According to SG4, GaAl₃P₂Bi₂ (R3m) has a volume of 25.4 Å³ per atom.
At the PET-OMAD-S (machine-learned potential) level, LaCoGe₃ (I4mm) shows a volume of 18.0 Å³ per atom. Measurements on it find a volume of 18.67 Å³/atom (diffraction).
According to OFR2, In₂GaAlP₃As (Cm) has a volume of 23.3 Å³ per atom.
At the hybrid DFT (HSE06) level, B₂PAs (P4̄m2) (at 4 GPa) shows a volume of 12.2 Å³ per atom.